First-principles data

Mo3W4 [#12] by TM → DOS near EF (about ±0.4 eV) 0.524 states/eV per atom
Cd2MgS3(0 1 0) surface [#36], 10.6 Å film by WC (remark: doubtful: it includes the strain energy of another functional's geometry) → surface energy γ 0.5 J/m2
AgHf(0 0 1) surface [#129], 19.6 Å film by r2SCAN meta-GGA → mean nearest-neighbour (NN) spacing 2.865 angstrom, slab thickness d between the centres of the outermost atoms 17.69 angstrom, minimum distance between any two atoms 2.836 angstrom
Y2Mg [#63] by OFR2 (remark: doubtful: it includes the strain energy of another functional's geometry) → ΔHf -0.1 eV atom⁻¹
VCuK2Se4(1 0 0) surface [#70], 4.2 Å film by HSE06 hybrid DFT → E_vac − E_VBM 4.9 eV
CuPt4Y2Ge3 [#115], neutral platinum vacancy (site 2 of 3), 30-atom cell, from the pure elements by r2SCAN meta-GGA → E_f 1.2 eV
ZnAuFe [#129] by SevenNet-l3i5 (machine-learned potential) (remark: doubtful: it relaxed to a cell whose proportions differ from the given one's by over 8%) → K0 123 GPa
chalcopyrite AgGaS2 [I-42d] by GW (G0W0 from r2SCAN) → calculated widest DOS gap near the Fermi level EF 2.080 eV, calculated energy separation between the highest filled and lowest empty states 2.080 eV [experiment: band gap 2.73 eV]
Cs2SiH6 [#164], neutral silicon vacancy, 54-atom cell, from the pure elements by DFT-LDA (remark: doubtful: it includes the strain energy of another functional's geometry) → E_f 2.3 eV
Na5Cl4Br [C2/m], (010) surface, 6.0 Å film by HSE06 hybrid DFT → surface energy γ 0.3 J/m2
CoMoSi [#216] by PET-OMat-S (machine-learned potential) (remark: without LO-TO splitting) → highest Γ-point phonon frequency 317 1/cm
HgAg2GeSSe3(0 1 0) surface [#8], 4.1 Å film by DFT (PBEsol) → surface energy γ 0.4 J/m2
MnSr2O3Cl(1 0 0) surface [#129], 9.6 Å film by HSE06 hybrid DFT (remark: doubtful) → calculated band gap 1.1 eV
L10 RhV(1 1 0) surface, 9.5 Å film by DFT (PBEsol) → DOS near EF (about ±0.2 eV) 1.136 states/eV per atom
TiZrHfN3 [#187], tantalum replacing hafnium (site 1 of 2), 1 in 8 by HSE06 hybrid DFT → DOS near EF (about ±0.4 eV) 0.219 states/eV per atom
Ni6PdCo5(0 1 0) surface [#65], 5.2 Å film by DFT (PBEsol) → magnetization M 1.2 μB/atom